Calculated properties

crystal & symmetry & experimental value & theory & bulk modulus K [GPa] \\
\hline
Ir$_3$P$_3$I$_5$Cl & P31m, #157 & - & MACE-MPA-0+D3(BJ) (machine-learned potential) & 51 \\
InGaSe2I2 & Cm & - & rVV10 & 18 \\
Y$_4$C$_2$SbP & P-6m2, #187 & - & PET-OMat-S (machine-learned potential) & 83 \\
CaIrSn & P4/nmm, #129 & - & HSE06 & 72 \\
BaZnIn$_3$ & I-4m2, #119 & - & HSE06 & 40 \\
BaAuSn & P6$_3$/mmc, #194 & - & PBEsol & 47 \\
BaMg4Ge2Si & P4/mmm & - & PBEsol & 52 \\
Ba$_2$Sr$_2$O$_3$ & Cmm2, #35 & - & MACE-MPA-0+D3(BJ) (machine-learned potential) & 28 \\
Al6AsPS4 & C2/m & - & PBEsol & 86 \\
Ca$_2$PtAuN & P4/mmm, #123 & - & HSE06 & 81 \\
Zn$_7$S$_3$Te$_4$ & Imm2, #44 & - & PET-OMat-S (machine-learned potential) & 49 \\
Cs$_2$TeF$_4$Br$_2$ & I4/mmm, #139 & - & PBEsol & 12 \\
zinc cyanamide (ZnCN$_2$) & R-3m, #166 & - & rVV10 & 112 \\
Cd$_2$MgS$_2$Te & I-4m2, #119 & - & SevenNet-l3i5 (machine-learned potential) & 46 \\
TiRuAl4 & Amm2 & - & SevenNet-l3i5 (machine-learned potential) & 116 \\
YAgS2 & Pmm2 & - & PBEsol & 68 \\
magnesium tungstate (MgWO$_4$) & Cmcm, #63 & MgWO4 (wolframite, P2/c): bulk modulus 160 GPa (powder, high-pressure x-ray diffraction) & PET-OMAD-S (machine-learned potential) & 57 \\
PtPd$_2$Zn & Pmmm, #47 & - & PET-MAD-S 1.6 (machine-learned potential) & 174 \\
MgScGa6 & P4/mmm & - & MACE-MPA-0 (machine-learned potential) & 64 \\
BeCu2SnSe4 & I-4 & - & PBEsol & 70 \\
CaZn3O4 & Pm-3m & - & PBEsol & 159 \\
Pb3SnSe2S2 & C2/m & - & PET-OMat-S (machine-learned potential) & 48 \\
RbKLi2Te2 & P4mm & - & GAM & 17 \\
LaAuSeTe & R-3m & - & SevenNet-l3i5 (machine-learned potential) & 34 \\
Cd2BeSeTe2 & P3m1 & - & PBEsol & 49 \\
In$_4$S$_4$TeSe & Imm2, #44 & - & MACE-MPA-0+D3(BJ) (machine-learned potential) & 19 \\
AgInSn & P6$_3$mc, #186 & - & PBEsol & 61 \\
K$_2$Mg$_2$PSb & P4mm, #99 & - & PET-MAD-S 1.6 (machine-learned potential) & 28 \\
V4GaGeC2 & P-6m2 & - & PBEsol & 196 \\
Zr$_2$VMo$_2$ & R-3m, #166 & - & PBEsol & 158 \\
Ga$_2$TaSbO$_8$ & Cmmm, #65 & - & SevenNet-l3i5 (machine-learned potential) & 178 \\
Co$_2$NiCu$_3$Zn$_3$Al$_3$ & Cmm2, #35 & - & SevenNet-0 (machine-learned potential) & 129 \\